Simulation summary

Task: estimate the DFT (PBEsol) result for orthorhombic NbTa5Mo6 [Immm].
Answer: cell volume per atom 16.3 Å3/atom

Task: estimate the PET-OMAD-S (machine-learned potential) result for orthorhombic HfZrTa2NbC5 [Imm2] (under biaxial strain of -1.5% in the (001) plane).
Answer: cell volume per atom 11.3 Å3/atom

Task: estimate the rVV10 result for XeF4 [I4/m] (at 4 GPa).
Answer: cell volume per atom 13.7 Å3/atom

Q: What does r2SCAN meta-GGA give for monoclinic AlCuSSe [C2/m]?
A: The cell volume per atom is 18.2 Å3/atom.

Q: What does DFT (PBEsol) give for rhombohedral Cs3Ag3P2 [R-3m]?
A: The cell volume per atom is 30.3 Å3/atom.

Task: estimate the MS0 result for cubic MnIrCoPb [F-43m].
Answer: cell volume per atom 15.3 Å3/atom

Task: estimate the MACE-MPA-0 (machine-learned potential) result for hexagonal Cr4Al2SiC [P-6m2] (at a pressure of 6 GPa).
Answer: cell volume per atom 11.5 Å3/atom

Q: What does r2SCAN meta-GGA give for LiYbCd [P-6m2] (-4.5% uniaxial strain along [11-20])?
A: The cell volume per atom is 24.7 Å3/atom.

Task: estimate the DFT (PBEsol) result for Mg4IrPtAl2 [P-6m2].
Answer: cell volume per atom 17.5 Å3/atom

Q: What does DFT-LDA give for Fe3Al [Fm-3m] (+1% biaxial strain in the (111) plane)?
A: The cell volume per atom is 10.9 Å3/atom.

Task: estimate the DFT (PBEsol) result for rhombohedral RbPrSe2 [R-3m].
Answer: cell volume per atom 31.6 Å3/atom
In the lab, it shows a volume of 32.34 Å³/atom (153 K, diffraction).

Q: What does PET-OMat-S (machine-learned potential) give for rhombohedral Ba2SrLu4O9 [R32] (at a pressure of 5 GPa)?
A: The cell volume per atom is 15.4 Å3/atom.

Q: What does r2SCAN meta-GGA give for monoclinic BaLaNiSbO6 [Cm] (at a pressure of 2 GPa)?
A: The cell volume per atom is 12.9 Å3/atom.

Task: estimate the DFT (PBEsol) result for rhombohedral ordered Hg0.2Cd0.8Te [R3m].
Answer: cell volume per atom 34.3 Å3/atom

Q: What does r2SCAN meta-GGA give for rhombohedral Ga7P4Sb3 [R3m] (under biaxial strain of -1.5% in the (11-20) plane)?
A: The cell volume per atom is 23.3 Å3/atom.

Q: What does EAM (force field) give for rhombohedral Co3PtCu [R3m] (at a pressure of 5 GPa)?
A: The cell volume per atom is 11.7 Å3/atom.

Q: What does PET-OMAD-S (machine-learned potential) give for triclinic Ba2Cu2Cd2Te5 [P1]?
A: The cell volume per atom is 30.5 Å3/atom.

Task: estimate the PET-OMat-S (machine-learned potential) result for orthorhombic InGa3P2Sb2 [Cmm2] (+3% uniaxial strain parallel to [100]).
Answer: cell volume per atom 27.1 Å3/atom

Task: estimate the DFT (PBEsol) result for SnWS4 [P-4m2].
Answer: cell volume per atom 20.1 Å3/atom

Task: estimate the DFT (PBEsol) result for hexagonal SrCuSb [P63/mmc].
Answer: cell volume per atom 25.2 Å3/atom

Q: What does PET-MAD-S 1.6+D3(BJ) (machine-learned potential) give for monoclinic C6H4Br2S [P21/c] (at a pressure of 0.5 GPa)?
A: The cell volume per atom is 13.6 Å3/atom.
In the lab, C6H4Br2S (P21/c) at ambient pressure shows a volume of 14.62 Å³/atom (173 K, diffraction).

Task: estimate the DFT (PBEsol) result for orthorhombic ordered K0.2Na0.8I [Immm].
Answer: cell volume per atom 34.9 Å3/atom

Q: What does optB88-vdW give for tetragonal CoCuIn [I4mm]?
A: The cell volume per atom is 14.3 Å3/atom.

Q: What does MACE-MPA-0 (machine-learned potential) give for tetragonal Cu2GaTiS4 [I-4]?
A: The cell volume per atom is 19.3 Å3/atom.